DFT results

Compound  Space group  Method  Volume [Å³ per atom]  lab value
Rh2MgSrGe2  P4mm  r²SCAN  20.6  -
PuP2IO8  C2/m  r²SCAN  19.2  -
LuCsF4  Cmcm  r²SCAN  21.3  -
ordered AuI0.5Br0.5  P2/c  r2SCAN+rVV10  30.3  -
LiZnPdF6  P42nm  r²SCAN  11.4  -
Sn2RhMg3  Immm  r²SCAN  20.6  -
FeLaGe2  P-1  r²SCAN  20.2  -
Li4NaF6  Cmcm  r²SCAN  9.2  -
AuAgCaBa  Amm2  r²SCAN  30.5  -
A-site-ordered perovskite Mn4Cu3EuO12  -  r2SCAN+U  9.6  -
Zn5Au4Ag  P4/mmm  r²SCAN  15.6  -
Na5TaS4Cl2  Amm2  r2SCAN+rVV10  24.9  -
SiO2  P2_12_12_1  r²SCAN  15.0  SiO2 (P3121): volume 12.58 Å³/atom (diffraction)
BaGdCuSe3  Cmcm  r2SCAN+rVV10  25.8  volume 25.84 Å³/atom (153 K, diffraction)
MoCs3S4  Pnma  r2SCAN+rVV10  34.5  -
FeCaP2O7  P2_1/c  r2SCAN+U  11.9  -
AlMg14CuO16  P4/mmm  r²SCAN  9.3  -
AmCeRa2O6  Fm-3m  r²SCAN  17.7  -
Pt3SrO4  Pm-3n  r²SCAN  12.7  -
SnBa2Te4  P2_1/m  r2SCAN+rVV10  39.5  -
PtAsTe4  C2/m  r2SCAN+rVV10  26.2  -
Zn3Y2Ge  Pmm2  r²SCAN  20.3  -
NaAgCuF6  P42nm  r²SCAN  12.8  -
Ca3Pt2  P-3m1  r²SCAN  25.0  -
FeTiSi  Amm2  r²SCAN  13.2  FeTiSi (Ima2): volume 13.23 Å³/atom (diffraction)
NdCdCr2O8  I-4m2  r2SCAN+U  13.9  -
La2Cu(SeO3)4  P21/c  r2SCAN+U  15.8  -
Tl2RbBr4  P2/m  r2SCAN+rVV10  42.0  -
Sn3Ca2  P4/mbm  r²SCAN  29.2  -
Bi2CdBaCs2  Pmc2_1  r2SCAN+rVV10  40.8  -
Pu2AgLiS4  P2/m  r²SCAN  21.8  -
EuAl3CmO7  Cmm2  r²SCAN  13.2  -